{"formula": "Mg₄Sc₆HfZr", "sg": "#139", "xc": "HSE06 hybrid DFT", "volume [Å³ per atom]": 23.7}
{"formula": "Ti₃Se₅", "sg": "#15", "xc": "r2SCAN meta-GGA", "volume [Å³ per atom]": 20.9}
{"formula": "CdHg₃Te₄", "sg": "#31", "case": "-2.25% equibiaxial strain in (001), other strain components zero", "xc": "M06-SX", "calculated smallest direct gap [eV]": 0.563}
{"formula": "TiV₃Pb₂Ge₂", "sg": "#156", "xc": "PET-OMat-S (machine-learned potential)", "frequency of the lowest Γ-point optical mode (negative values denote imaginary frequencies) [1/cm]": 52.47}
{"formula": "La2Y3PdPt", "sg": "P-1", "case": "+1.5% biaxial strain in the (001) plane, other dimensions held", "xc": "N12", "density of states within about 0.4 eV of the Fermi energy [states/eV per atom]": 1.412}
{"formula": "InTe2", "sg": "P-3m1", "xc": "rev-vdW-DF2", "stiffness matrix element C13 [GPa]": 35.48, "stiffness matrix element C33 [GPa]": 62.83, "stiffness matrix element C44 [GPa]": 16.15, "Poisson's ratio νH in the Hill approximation": 0.343, "vL (polycrystal) [km/s]": 3.182, "S-wave velocity of the polycrystalline material [km/s]": 1.555}
{"formula": "HfZr2Se6", "sg": "P-31c", "xc": "SG4", "remark": "doubtful: it includes the strain energy of another functional's geometry", "configurational energy relative to the ordered P3̄1m structure containing 67% unlike pairs [meV/atom]": 0.001}
{"formula": "MnPt₃Ni₁₂", "sg": "#123", "case": "fixed MnCo₃Ni₁₂ cell", "xc": "DFT (PBEsol)", "density of states within about 0.4 eV of the Fermi energy [states/eV per atom]": 1.433, "spin polarisation near the Fermi level [%]": -23.16, "highest spin magnetic moment among all atomic sites [μ_B]": 2.718}
{"formula": "C₁₀H₁₆N₂O₃Se₄", "sg": "#15", "xc": "SCAN+rVV10", "volume [Å³ per atom]": 10.7}
{"formula": "MnFe8Pt3Pd4", "sg": "P4mm", "case": "on the lattice of MnFe8Co3Pd4", "xc": "DFT (PBEsol)", "calculated VBM–CBM gap [eV]": 0.00}
{"formula": "Bi2RuTiO6", "sg": "C2/m", "case": "at 4 GPa", "xc": "r2SCAN meta-GGA", "volume [Å³ per atom]": 12.3}
{"formula": "Ba2IrAuCd4", "sg": "Amm2", "xc": "DFT (PBEsol)", "density of states within about 0.2 eV of the Fermi energy [states/eV per atom]": 0.508}
{"formula": "HfNb₂P", "sg": "#63", "case": "under an applied pressure of 15 GPa", "xc": "DFT (PBEsol)", "calculated VBM–CBM gap [eV]": 0.00}
{"formula": "Ti₃TaTl₂C₂", "sg": "#156", "xc": "GAM", "ΔHf [eV per atom]": -0.13}
{"formula": "IrMn", "sg": "P4/mmm", "case": "+1.5% biaxial strain in the (001) plane, other dimensions held", "xc": "r2SCAN meta-GGA", "magnetic moment per atom [μ_B/atom]": 0.00}
{"formula": "B2 NiTi", "case": "under an applied pressure of 4 GPa", "xc": "WC", "volume [Å³ per atom]": 12.8, "measured": "NiTi (P21/m) at ambient pressure: volume = 13.73 Å³/atom (diffraction)"}
{"formula": "Nb₃TeBr₇", "sg": "#156", "xc": "rev-vdW-DF2", "remark": "doubtful", "CBM effective mass [m_0]": 1.76}
{"formula": "Hf₃Pt", "sg": "#223", "xc": "MACE-MPA-0 (machine-learned potential)", "bulk elastic modulus [GPa]": 133}
{"formula": "TaMoC₂", "sg": "#187", "xc": "LAK", "density of states within about 0.2 eV of the Fermi energy [states/eV per atom]": 0.504, "average electron speed at the Fermi level [10⁵ m/s]": 3.703}
{"formula": "RuFe₂ZnC", "sg": "#123", "xc": "MACE-MPA-0 (machine-learned potential)", "ΔHf [eV per atom]": 0.01}
{"formula": "Al₂ZrO₅", "sg": "#63", "xc": "HISS", "S-wave velocity of the polycrystalline material [km/s]": 4.378, "Debye temperature from elastic constants [K]": 654.8}
{"formula": "RhCo5Ir3", "sg": "Imm2", "xc": "MACE-MPA-0 (machine-learned potential)", "ΔHf [eV per atom]": 0.05}
{"formula": "Y₂CoCrO₆", "sg": "#148", "xc": "vdW-DF-cx", "remark": "doubtful: it includes the strain energy of another functional's geometry", "ΔHf [eV per atom]": -2.72}
{"formula": "In2O6BrCl", "sg": "R3m", "xc": "HSE06 hybrid DFT", "calculated smallest direct gap [eV]": 4.456, "modulus of rigidity (Hill average) [GPa]": 4.81, "Young's modulus (Voigt–Reuss–Hill average) [GPa]": 12.58, "stiffness matrix element C11 [GPa]": 29.32, "stiffness matrix element C12 [GPa]": 14.31, "stiffness matrix element C13 [GPa]": 6.17}